Formula, Space group, System, Functional, Remark, Result, experimental value
HfWO5, I4mm, -, LDA, -, calculated band-gap energy 1.45 eV, -
Sn2ZrTiO6, P4mm, on the lattice of Pb2ZrTiO6, PBE, -, "lowest optical phonon frequency at Γ (imaginary shown as negative) -61.16 cm-1; relative permittivity εr (electronic contribution, averaged over directions) 6.474; polarization-averaged long-wavelength refractive index 2.544", -
VNiSi, "F-43m, no. 216", +3.38% shear strain between [001] and [110], PBEsol, -, total magnetic moment per atom 0.29 μB/atom, -
Pt2InSb, "Pmn2_1, no. 31", -, PET-OMAD-S (machine-learned potential), -, Hill shear modulus 35.21 GPa; aggregate Young's modulus Y (VRH) 97.07 GPa, -
Hf3Nb2C5, "I4/mmm, no. 139", -, PET-MAD-S 1.6 (machine-learned potential), -, enthalpy of formation -0.96 eV/atom, -
L12 PdCu3, "Pm-3m, no. 221", -, EAM (force field), -, isotropic aggregate VP 4.123 km/s; transverse elastic wave velocity in the polycrystal 1.802 km/s; Debye characteristic temperature from elastic data 259.9 K, "PdCu3 (disordered fcc (A1), Fm-3m): Debye temperature = 323 K (calorimetric)"
Sn2GeSi5, "Cm, no. 8", -, GFN1-xTB (tight binding), -, volume per atom 24.3 Å^3/atom, -
Sr2HfSnO6, I4/m, -, PBE, -, CBM effective mass 0.40 m_0, -
PtNiGeSi, "Pm, no. 6", +1.2% biaxial strain in the (001) plane, SCAN, -, "near-Fermi-level density of states (DOS, window half-width ≈ 0.2 eV) 0.331 states/eV per atom", -
NaZnP, "P4/nmm, no. 129", "+3% uniaxial strain along [001], other dimensions held", PBE+D3, -, calculated band-gap energy 0.92 eV, -
IrSe2, "P-3m1, no. 164", -1.2% biaxial strain in the (0001) plane, SCAN, -, density of states at the Fermi energy 0.592 states/eV per atom; average electron speed at the Fermi level 4.769 10⁵ m/s, -
H2NiO2, P-3m1, +1.5% biaxial strain in the (0001) plane, LDA+U, -, maximum spin magnetic moment on a single atom 1.675 Bohr magnetons; energy relative to the unstrained structure 2.357 meV atom⁻¹; mean in-plane normal stress in the tension-positive convention 3.857 GPa, "unstrained H2NiO2 (beta, brucite type, P-3m1): ordered moment = 2 μB (powder, for Ni, neutron diffraction)"
Sc3InN4, Cmmm, -, HSEsol, -, calculated minimum direct energy gap 1.808 eV, -
Sn3GeTe4, "R3m, no. 160", +1.2% biaxial strain in the (10-10) plane, PBEsol, -, energy relative to the unstrained structure 1.592 meV atom⁻¹; mean in-plane normal stress in the tension-positive convention 0.774 GPa, -
PtPdNi2Si4, "Pm, no. 6", -, optB86b-vdW, -, density of states at the Fermi energy 0.378 states/eV per atom, -
WS2, "P6_3/mmc, no. 194", "+2% uniaxial strain along [11-20], other dimensions held", LDA, without LO-TO splitting, maximum zone-center phonon frequency (no LO-TO splitting) 438 cm-1, "unstrained WS2 (P63/mmc): highest zone-centre phonon = 438.3 cm⁻¹ (powder, 300 K, infrared reflectance)"